According to DFT (PBE), V2PtNiSi4 (space group Pm) has a ΔEf of -0.40 eV atom⁻¹.
At the DFT (PBEsol) level, Au3Ag2In2Bi3 (space group C2/m) shows a ΔEf of 0.02 eV atom⁻¹.
At the PET-OMat-S (machine-learned potential) level, beta-SrSi2 (space group I4_1/amd) shows a ΔEf of -0.37 eV atom⁻¹. Experiment gives it a formation enthalpy of -120.9 kJ/mol (298 K, Knudsen effusion mass spectrometry and weight loss).
According to r2SCAN meta-GGA, Ti2NbVS8 (space group Pmmm) (remark: doubtful: it includes the strain energy of another functional's geometry) has a ΔEf of -1.19 eV atom⁻¹.
According to DFT (PBEsol), In3PAsSb (space group Imm2) has a ΔEf of -0.12 eV atom⁻¹.
At the DFT (PBEsol) level, ScAl3O6 (space group Cm) shows a ΔEf of -3.01 eV atom⁻¹.
At the DFT (PBEsol) level, Zr2TiN3 (space group I4/mmm) shows a ΔEf of -1.91 eV atom⁻¹.
According to DFT-LDA, Bi3InS3Se3 (space group R3m) has a ΔEf of -0.40 eV atom⁻¹.
At the DFT (PBE) level, InGaAlP3 (space group P3m1) (remark: doubtful: it includes the strain energy of another functional's geometry) shows a ΔEf of -0.40 eV atom⁻¹.
According to rSCAN, a 2D sheet of BiCl3 (remark: doubtful: it includes the strain energy of another functional's geometry) has a ΔEf of -1.12 eV atom⁻¹.
According to rev-vdW-DF2, WMoSe2Te2 (space group P-6m2) has a ΔEf of -0.37 eV atom⁻¹.
According to rSCAN, Ti2BSn (space group P6_3/mmc) (remark: doubtful: it includes the strain energy of another functional's geometry) has a ΔEf of -0.56 eV atom⁻¹.
At the DFT-LDA level, SrCaCr2Bi4 (space group P4mm) (remark: not the ground state; doubtful) shows a ΔEf of -0.09 eV atom⁻¹.
According to DFT (PBE), C2GeSi (space group C2/m) has a ΔEf of 0.47 eV atom⁻¹.
According to r2SCAN meta-GGA, Sn3Si4C5Ge2 (space group Cm) (remark: doubtful: it includes the strain energy of another functional's geometry) has a ΔEf of 0.37 eV atom⁻¹.
At the DFT (PBE) level, YMnSb (space group Pnma) shows a ΔEf of -0.54 eV atom⁻¹.